First-principles data

* orthorhombic Mo₈NbTa in Cmmm, (001) in-plane biaxial strain of +2%, no out-of-plane cell relaxation: DFT-HSE06 energy relative to the unstrained cell 22.93 meV/atom, mean in-plane stress, positive in tension 11.12 GPa
* monoclinic Al₃Ga₂InN₆ in Cm, biaxially strained by -1.5% in the (001) plane: DFT-PBEsol energy relative to the unstrained cell 6.708 meV/atom, mean in-plane stress, positive in tension -6.385 GPa
* tetragonal BeCu₂GeTe₄ in I4̄: OFR2 (remark: doubtful: the gap is so narrow that the bands may be crossed or inverted) theoretical band gap 0.07 eV
* AsSeCl in P3m1: r2SCAN+D3(BJ) lowest optical phonon at the zone centre (negative if imaginary) 93.60 cm⁻¹
* V2CSi in Pmn21: DFT-HSE06 volume 11.3 Å³ per atom
* monoclinic Ag₃BiCd₂O₆ in C2/m, biaxially strained by -1% in the (010) plane: DFT-PBEsol theoretical band gap 0.00 eV
* cubic antiperovskite Ca₃GeO, under 4 GPa: MACE-MPA-0 (machine-learned potential) volume 20.6 Å³ per atom [observed: Ca3GeO (Pm-3m) at ambient pressure: volume = 21.14 Å³/atom (diffraction)]
* cubic Ru₂SiZr in Fm3̄m, under 1.5 GPa: DFT-PBEsol (remark: without LO-TO splitting) highest zone-center phonon frequency 263 cm⁻¹
* hexagonal GaInO₃, biaxially strained by +0.8% in the (112̄0) plane: DFT-r2SCAN (remark: without LO-TO splitting) highest zone-center phonon frequency 661 cm⁻¹
* trigonal Au₂Ge₂ScY in P3m1, biaxially strained by -0.8% in the (0001) plane: DFT-r2SCAN strain normal to the (0001) plane 0.725 %
* rhombohedral I₆NaRb₂Tl in R3̄: DFT-r2SCAN (remark: doubtful) mean electronic relative permittivity 4.706, long-wavelength refractive index (mean over directions) 2.169
* orthorhombic P₄SbSc₅ in Immm: DFT-HSE06 volume 20.0 Å³ per atom